Simulation summary

r²SCAN run on Pb₂TiNbO₆ (space group P4/mmm) finished: atomic volume = 12.8 Å³ per atom
GGA-PBEsol run on ordered AlAs₀.₁₂₅P₀.₃₇₅Sb₀.₅ (space group R3m), at a pressure of 4.5 GPa finished: atomic volume = 23.5 Å³ per atom
PET-OMat-S (machine-learned potential) run on CrGeTe₂ (space group Pnnm) finished: atomic volume = 25.9 Å³ per atom
vdW-DF2 run on ordered Sn₀.₅Ge₀.₅O₂ (space group P2₁/c) finished: atomic volume = 12.2 Å³ per atom
MS2 run on HfSnO₄ (space group I4₁/a), at a pressure of 8 GPa finished: atomic volume = 10.7 Å³ per atom
PET-OMat-S (machine-learned potential) run on In₅C₃N (space group P6₃mc) finished: atomic volume = 17.2 Å³ per atom
r²SCAN run on HfZrTiN₃ (space group C2/m) finished: atomic volume = 11.1 Å³ per atom
PBE+D3(BJ) run on NbReS₂Te₂ (space group P-6m2), at a pressure of 1 GPa finished: atomic volume = 20.6 Å³ per atom
PET-MAD-S 1.6 (machine-learned potential) run on ordered Hf₀.₂₅Ti₀.₇₅Si (space group Pmc2₁) finished: atomic volume = 15.4 Å³ per atom
GGA-PBEsol run on Li₃Ag (space group P6₃/mmc) finished: atomic volume = 16.3 Å³ per atom
GGA-PBEsol run on CaHfAg₂Sn₄ (space group P4/mmm), -1.5% uniaxial deformation along [110] finished: atomic volume = 21.8 Å³ per atom
PET-OMat-S (machine-learned potential) run on MgZnO2 (space group R-3m), +0.75% biaxial strain in the (0001) plane finished: atomic volume = 10.0 Å³ per atom
PET-OMAD-S (machine-learned potential) run on YF₃ (space group Pnma) (remark: doubtful: it relaxed to a cell whose proportions differ from the given one's by over 8%) finished: atomic volume = 11.8 Å³ per atom [lab value: volume 11.95 Å³/atom (diffraction)]
RPBE+D3 run on GaSe (space group Fm-3m) finished: atomic volume = 21.0 Å³ per atom [lab value: GaSe (P63/mmc): volume 24.13 Å³/atom (diffraction)]
EAM (force field) run on NiCu₄ (space group C2/m), biaxial ε∥ = +3%, (001) plane finished: atomic volume = 12.0 Å³ per atom
GFN1-xTB (tight binding) run on bronze-phase TiO₂, -0.75% uniaxial deformation along [010] finished: atomic volume = 10.5 Å³ per atom [lab value: unstrained TiO2 (P42/mnm): volume 10.38 Å³/atom (diffraction)]
r²SCAN run on ordered Ta₀.₄Nb₀.₆N (space group C2/m), at a pressure of 2 GPa finished: atomic volume = 10.7 Å³ per atom
GGA-PBEsol run on ZnTlGe (space group P6₃mc) finished: atomic volume = 24.3 Å³ per atom
PET-OMat-S (machine-learned potential) run on InAlN2 (space group P3m1), P3m1 order with 25% unlike pairs finished: atomic volume = 13.3 Å³ per atom
PET-OMAD-S (machine-learned potential) run on ordered ZnS₀.₇₅Se₀.₂₅ (space group P3m1), biaxial ε∥ = +1.5%, (0001) plane finished: atomic volume = 20.4 Å³ per atom
r²SCAN run on BaAl₂SnO₆ (space group P4/mmm) finished: atomic volume = 10.7 Å³ per atom
r²SCAN run on InLiO (space group P4/mmm) finished: atomic volume = 13.3 Å³ per atom
PET-OMat-S (machine-learned potential) run on Eu2CdZn (space group P4/mmm), at 1 GPa finished: atomic volume = 27.6 Å³ per atom
GFN1-xTB (tight binding) run on AlB₅P₆ (space group Amm2) finished: atomic volume = 17.6 Å³ per atom